According to DFT-PBEsol, Ge3 O8 Si1 in R3̄ (on the lattice of Sn3SiO8) has a calculated E_gap of 0.00 eV.

At the DFT-PBE level, Ba1 O7 Pb2 Zr1 in Imma shows an orientationally averaged effective hole mass (harmonic average) of 0.997 mₑ.

At the PBE+D3 level, Bi3 Sb1 in Pm shows a calculated E_gap of 0.00 eV.

At the AM05 level, B1 In1 Sb2 in Cm shows a density of electronic states g(E) within roughly 0.2 eV on either side of the Fermi level of 0.404 states/eV per atom.

At the rVV10 level, MoGeSi in I4mm shows a volume of 14.8 Å³/atom.

According to PET-OMAD-S (machine-learned potential), Se1 Tl1 in Fm3̄m has a volume of 26.2 Å³/atom. In experiments on Se1 Tl1 (I4/mcm), the volume is 28.02 Å³/atom (diffraction).

At the DFT-PBE level, Ag3 Cu3 N2 in P4̄m2 (-0.75% uniaxial strain along [110]) shows a strain averaged over the two transverse directions of 0.315 %.

According to DFT (LDA), Ga2PSb in P-4m2 (on the lattice of Ga2AsSb) has a shear modulus (VRH average) of 39.19 GPa, a Hill Young's modulus EH of 93.91 GPa, an elastic stiffness constant C11 of 108.7 GPa, an elastic stiffness constant C12 of 13.83 GPa, an elastic stiffness constant C13 of 32.45 GPa and an elastic stiffness constant C33 of 91.71 GPa.

At the DFT-r2SCAN level, a sheet of WSe2 (on the lattice of WS2) shows an electron affinity χ of 3.55 eV.

According to PBE+D3(BJ), Au3In4Sn in P4mm (on the lattice of Cu3In4Sn) (remark: doubtful) has a density of electronic states g(E) within roughly 0.2 eV on either side of the Fermi level of 0.381 states/eV per atom.

According to DFT-PBE, O8 Ti3 Zr1 in P1 has a unit-cell edge length a of 3.881 Å, a cell length b of 5.678 Å, a c-axis lattice parameter of 7.712 Å, a volumetric mass density of 4.031 g/cm^3, an average nearest-neighbor distance of 1.932 Å and a shortest O–neighbor distance in the first coordination shell of 1.877 Å.

According to DFT-PBE, Al1 As1 Ga1 N1 in Pmm2 has a formation energy per atom of -0.33 eV atom⁻¹.

According to r²SCAN+rVV10, Al3 As1 P2 in P3m1 has a shear modulus (VRH average) of 49.34 GPa, a Hill Young's modulus EH of 124.6 GPa, an elastic stiffness constant C11 of 162.9 GPa, an elastic stiffness constant C12 of 54.82 GPa and an elastic stiffness constant C13 of 44.33 GPa.

At the DFT-PBEsol level, Sb in P4/mmm shows a density of electronic states g(E) within roughly 0.4 eV on either side of the Fermi level of 0.514 states/eV per atom.

At the DFT-PBEsol level, Ta3NbSe16I2 in F222 (-2% uniaxial strain along [001]) shows an energy difference ΔE with respect to the unstrained lattice of 1.684 meV/atom and a uniaxial stress σ (positive in tension) of -1.024 GPa.

According to DFT-r2SCAN, wurtzite-stannite MgCu₂SiSe₄ (-4.5% uniaxial strain along [100]) has an orientationally averaged effective hole mass (harmonic average) of 0.542 mₑ, an energy difference ΔE with respect to the unstrained lattice of 10.33 meV/atom and a uniaxial stress σ (positive in tension) of -3.272 GPa.

At the DFT-PBE level, Au1 Hg1 in P6₃/mmc shows a volumetric mass density of 13.77 g/cm^3, an average nearest-neighbor distance of 2.840 Å, a unit-cell edge length a of 4.491 Å, a c-axis lattice parameter of 5.492 Å and a mean distance d_avg of the 6 nearest atoms from the Hg site of 2.934 Å.

At the DFT-PBE level, FeCoPd in I4mm shows a volumetric mass density of 9.435 g/cm^3, an average nearest-neighbor distance of 2.490 Å, a unit-cell edge length a of 2.812 Å, a c-axis lattice parameter of 9.846 Å and a mean distance d_avg of the 12 nearest atoms from the Pd site of 2.721 Å.

At the GFN1-xTB (tight binding) level, Ge3 Si1 in R3m (-2.25% biaxial strain in the (0001) plane, other dimensions held) (remark: without LO-TO splitting) shows a maximum zone-center phonon frequency (no LO-TO splitting) of 354 cm-1.

According to DFT-PBEsol, anatase-type ZrO₂ in I4₁/amd has a volume of 14.1 Å³/atom. When ZrO2 (P21/c) is measured, the volume is 11.88 Å³/atom (diffraction).

According to DFT-HSE06, zinc-blende ZnS in F-43m (+1.5% shear strain between [001] and [110]) has a calculated minimum vertical band gap of 3.421 eV. In the lab, unstrained ZnS (zinc blende, F-43m) shows a band gap of 3.68 eV (direct, bulk).

According to DFT-PBE, PtPdGeSi in Pmn21 (+1% uniaxial strain along [001]) has a first-shell Si bond distance (max.) of 2.608 Å and a strain averaged over the two transverse directions of -0.349 %.

According to DFT-PBEsol, Al1 Nb1 O6 Pb2 in P4/mmm has an orientationally averaged effective hole mass (harmonic average) of 0.442 mₑ.

According to MACE-MPA-0 (machine-learned potential), Al5 Ga1 N3 P3 in P3m1 has a volume of 15.2 Å³/atom.